Computed values

F6SnTi(101) surface (space group P1) by DFT (r2SCAN) → surface energy per unit area 0.3 J m-2
Hg3Cd3In (space group I4mm), (110) surface by DFT (r2SCAN) → work function Φ 3.9 eV
Hf2MgN3 (space group Cmmm) by r²SCAN, from the optical spectrum → Drude plasma frequency 5.46 eV
GeNiO3 (space group R-3) by hybrid DFT (HSE06) (remark: without scattering by spins) → BTE-calculated a-axis lattice thermal conductivity κL at T = 300 K at the HSE06 level 17.63 W m-1 K-1, b-axis lattice thermal conductivity at 300 K (HSE06, phonon BTE) 17.63 W m-1 K-1, HSE06 κph(300 K) along the crystallographic c axis from the Peierls–Boltzmann equation 15.58 W m-1 K-1, mean phonon thermal conductivity κph at 300 K for isotopically pure material (Boltzmann transport, HSE06) 17.32 W m-1 K-1, maximum directional lattice thermal conductivity κ_lat at T = 300 K (BTE with HSE06 force constants) 17.63 W m-1 K-1
AsB (space group P63mc) by DFT (r2SCAN) → density ρ 5.21 g cm⁻³, energy above the lowest-energy combination of other phases 22 meV per atom, crystal binding energy relative to isolated atoms 4.63 eV/atom; vs observed: AsB (F-43m): density 5.22 g/cm³
beta-V2O5 (space group P21/m) by r²SCAN+rVV10 → ΔEf -2.5 eV/atom; vs observed: V2O5 (Pmmn): formation enthalpy -373 kcal/mol (298 K)
hafnon (HfO4Si) by hybrid DFT (HSE06) → HSE06 Raman efficiency of the most intense line above 50 cm⁻¹ 50.5 10⁻⁹ per cm and steradian, sum of HSE06 scattering efficiencies of all Raman peaks above 50 cm⁻¹ excluding longitudinal optical phonons 170.8 10⁻⁹ per cm and steradian, fraction of the total integrated Raman intensity in the strongest peak (HSE06) 30 %, HSE06 maximum zone-center phonon frequency without the non-analytical term correction 1030 1/cm; vs observed: highest zone-centre phonon 1022 cm⁻¹ (powder, Raman spectroscopy)
wurtzite InN by hybrid DFT (HSE06) → HSE06 maximum zone-center phonon frequency without the non-analytical term correction 591 1/cm; vs observed: InN (F-43m): highest zone-centre phonon 457 cm⁻¹ (film, Raman scattering)